First-principles data

SevenNet-l3i5 (machine-learned potential) gives CuGaO2 (space group R3m) a mean atomic volume of 12.4 Å³ per atom. As measured, CuGaO2 (R-3m) has a volume of 11.32 Å³/atom (diffraction).

SevenNet-l3i5 (machine-learned potential) predicts that TaNb3Se8 (space group P2/m) has a mean atomic volume of 22.5 Å³ per atom.

PBE predicts that SrInGe (space group Pnma) (uniaxial strain ε = +3% along [100]) has a mean atomic volume of 28.9 Å³ per atom.

PET-OMAD-S (machine-learned potential) gives NaMgAs (space group P4/nmm) a mean atomic volume of 22.8 Å³ per atom. When it is measured, the volume is 23.18 Å³/atom (diffraction).

rev-vdW-DF2 predicts that V2WMoO8 (space group P-6m2) has a mean atomic volume of 11.0 Å³ per atom.

PBE+D3(BJ) gives Hf2Zr2Se5Te3 (space group Pm) ((100) in-plane biaxial strain of +2.4%) a mean atomic volume of 27.0 Å³ per atom.

PBEsol gives PbTiO3 (space group P4mm) a mean atomic volume of 12.6 Å³ per atom. Experiment gives PbTiO3 (P4mm) a volume of 12.67 Å³/atom (158 K, diffraction).

GFN1-xTB (tight binding) predicts that Si2GeSn (space group P-4m2) (-1.6% uniaxial strain along [110]) has a mean atomic volume of 24.8 Å³ per atom.